First-principles data

We ran DD-r2SCANH+SOC on tetragonal Hg<sub>2</sub>Zn<sub>5</sub>S<sub>7</sub> [I-4m2] and found that its calculated smallest direct gap is 2.089 eV.

We ran r2SCAN meta-GGA on tetragonal MnIr<sub>4</sub>CuGe<sub>2</sub> [P4/mmm] (remark: not the ground state) and found that its formation energy is -0.21 eV per atom.

When monoclinic Mn<sub>3</sub>FePd<sub>4</sub> [P2/m] (ε<sub>biax</sub> = -0.5% in the (001) plane) is calculated with DFT (PBEsol), the longest distance from Pd to its first shell of neighbours is 2.913 Å and the strain normal to the (001) plane is 0.366 %.

We ran r2SCAN+rVV10 on rhombohedral B<sub>4</sub>N<sub>2</sub>PSb [R3m] and found that its density of states within about 0.2 eV of the Fermi level is 0.136 states/eV per atom.

We ran HSE06 hybrid DFT on triclinic KSeO<sub>4</sub> [P-1] and found that its calculated band gap is 5.70 eV.

When trigonal In<sub>3</sub>AlGa<sub>2</sub>N<sub>3</sub>Sb<sub>3</sub> [P31m] is calculated with DFT (PBEsol), the formation energy is 0.06 eV per atom.

When In4Ga3P5As2 [R3m] is calculated with optPBE-vdW, the density of states within about 0.4 eV of the Fermi level is 0.458 states/eV per atom.

When monoclinic RbAuCl<sub>4</sub> [C2/c] is calculated with MACE-MPA-0 (machine-learned potential), the formation energy is -1.07 eV per atom. Experiment gives RbAuCl4 (C2/c) a formation enthalpy of -614 kJ/mol (isoperibol solution calorimetry).

We ran rev-vdW-DF2 on rock-salt MgO and found that its highest zone-centre vibration of the computed cell is 581.1 cm⁻¹.

We ran TM on La2CuIrAs2O2 [P-4m2] and found that its density of states within about 0.2 eV of the Fermi level is 0.418 states/eV per atom.

When rhombohedral Zn<sub>3</sub>InAlSe<sub>6</sub> [R3] is calculated with DFT (PBEsol), the extinction coefficient at 193 nm is 2.333.

We ran DFT (PBEsol) on cubic K<sub>3</sub>NaNb<sub>4</sub>O<sub>12</sub> [Im-3m] (remark: doubtful) and found that its hole mass (harmonic mean over directions) is 1.481 m_e.

We ran HSE06 hybrid DFT on InGa4As3Sb2 [Imm2] and found that its calculated smallest direct gap is 0.477 eV.

When triclinic BaAu<sub>2</sub>SnSeO<sub>3</sub> [P1] is calculated with SevenNet-0 (machine-learned potential), the bulk modulus is 25 GPa.

We ran DFT (PBEsol) on rhombohedral Sc<sub>4</sub>AuAg<sub>2</sub>Al [R-3m] and found that its bulk modulus is 95 GPa.

We ran DFT (PBEsol) on cubic Ti<sub>3</sub>Sb [Pm-3n] (ε<sub>biax</sub> = -0.8% in the (001) plane) and found that its density of states within about 0.2 eV of the Fermi level is 1.632 states/eV per atom, its energy relative to the unstrained cell is 2.374 meV/atom and its mean in-plane stress, positive in tension is -2.093 GPa.